Calculated properties

| crystal | space group | system | experiment | method | remark | result |
|---|---|---|---|---|---|---|
| VRu2Si | Fm-3m | at 7.5 GPa | - | DFT (PBEsol) | not the ground state; without LO-TO splitting | ω$_{max}$(Γ) 320 cm-1 |
| zircon-type LuPO$_4$ | - | -3% strain applied along the [001] axis | unstrained LuPO4 (I41/amd): volume 11.45 Å³/atom (diffraction) | DFT (PBEsol) | - | average volume per atom 11.3 Å³/atom |
| BiAs$_3$S$_6$ | P2$_1$/m, #11 | - | - | PET-MAD-S 1.6+D3(BJ) (machine-learned potential) | - | Hill-averaged shear modulus G$_H$ 11.99 GPa; E$_{Hill}$ 30.82 GPa; Poisson's ratio from the Hill-averaged bulk and shear moduli 0.285 |
| Mn2Fe3 | Fmmm | - | - | DFT (PBEsol) | - | average volume per atom 10.7 Å³/atom |
| Ba2MgF6 | P-3m1 | - | - | mBEEF | - | formation energy -4.05 eV/atom |
| Hg$_5$Ir$_2$ | C2/m, #12 | - | - | DFT (r2SCAN) | - | mean Hg-site bond distance (CN = 12) 3.307 Å |
| HgZnTe2 | I-42d | at 4.5 GPa | - | HISS | - | computed energy band gap 1.68 eV |
| In$_2$TiLa$_5$N$_2$ | I4/mmm, #139 | - | - | r²SCAN+SOC | - | average volume per atom 24.9 Å³/atom |
| RbIF | I4/mmm, #139 | constrained to the CsIF lattice | - | hybrid DFT (HSE06) | - | computed minimum direct band gap 2.858 eV |
| L21 InAg$_2$La | - | - | - | DFT (r2SCAN) | - | DOS within ~0.4 eV of E$_F$ 0.433 states/eV per atom |
| Ba3V2O8 | R-3m | -1.5% biaxial strain in the (0001) plane | - | DFT (r2SCAN) | - | out-of-plane strain ε$_⊥$ for the (0001) orientation 1.056 % |
| RhAgSe$_2$ | R-3m, #166 | - | - | DFT (LDA) | - | DOS within ~0.2 eV of E$_F$ 0.403 states/eV per atom; average Fermi velocity 3.278 10⁵ m/s |